Computed values

When Zr substituting for Nb in Nb in Im-3m (1 in 32) is calculated with SevenNet-0 (machine-learned potential), the energy of substitution is 0.42 eV.
We ran r2SCAN on tetragonal AlInSe4Tl2 in No. 121 (remark: doubtful: the cell and its end members may not have kept one structure) and found that its alloy formation enthalpy from the I4/mcm parent compounds TlInSe2 and TlAlSe2 is 2.974 meV atom⁻¹.
When the (10-10) surface of BaTaS3 in P63/mmc (18.0 Å film) is calculated with PBE, the γ_surf is 0.22 J m⁻².
We ran r2SCAN on the (11-20) wurtzite MgSe surface (thickness t = 4.2 Å) and found that its γ_surf is 0.45 J m⁻².
When hexagonal Ge2Ta in No. 180 is calculated with PBEsol, the unit cell dimension a is 4.944 Å, the lattice constant c is 6.738 Å, the volumetric mass density is 11.39 g/cm3, the average nearest-neighbor distance ⟨dNN⟩ is 2.655 Å and the shortest interatomic distance is 2.649 Å. As measured, it has a = 4.95, c = 6.74 Å (hexagonal) and a density of 11.28 g/cm³ (CrSi2 type, pycnometric).
We ran PBE+D3(BJ) on monoclinic Bi2Se2Te in No. 12 and found that its unit cell dimension a is 19.67 Å, its lattice constant b is 4.216 Å, its lattice constant c is 7.285 Å, its volumetric mass density is 7.811 g/cm3, its average nearest-neighbor distance ⟨dNN⟩ is 2.938 Å and its ∠(a, c) of the conventional cell is 97.99 °. In the lab, Bi2Se2Te (tetradymite structure, R-3m) shows a density of 7.94 g/cm³ (from X-ray cell).
When the (110) surface of Ni2Al5 in C2/m (10.6 Å film) is calculated with LDA, the electron work function is 4.01 eV.
When a vanadium dopant on a tungsten site in orthorhombic O3W in No. 63 (1/8 substitution) is calculated with PBE (remark: doubtful: the cells may differ in a second way, such as a distortion that only some of them made, so their differences needn't come from the stated change), the unit cell dimension a is 5.478 Å, the lattice constant b is 5.492 Å, the lattice constant c is 7.562 Å, the average nearest-neighbor distance at the 6-coordinate dopant site is 1.924 Å and the volume change per atom is -1.087 %.
When the (1 0 0) tetragonal AsCu2 surface in No. 129 (thickness t = 7.5 Å) is calculated with PBEsol, the electron work function is 4.90 eV.
We ran PBEsol on the (11-20) delafossite CoO2Pd surface in No. 166 (thickness t = 4.2 Å) and found that its electron work function is 4.73 eV. As measured, CoO2Pd (R-3m) has a work function of 7.8 eV (single crystal, (0001) face, scanning tunnelling microscopy).
We ran PBEsol on the (1 0 0) orthorhombic CoP surface (thickness t = 5.0 Å) and found that its γ_surf is 2.45 J m⁻².
We ran PBE on a neutral silicon vacancy defect in hexagonal CSi in No. 194 (48-atom simulation cell, C-rich chemical potentials) (remark: doubtful: it includes the strain energy of another functional's geometry) and found that its defect formation energy is 2.80 eV.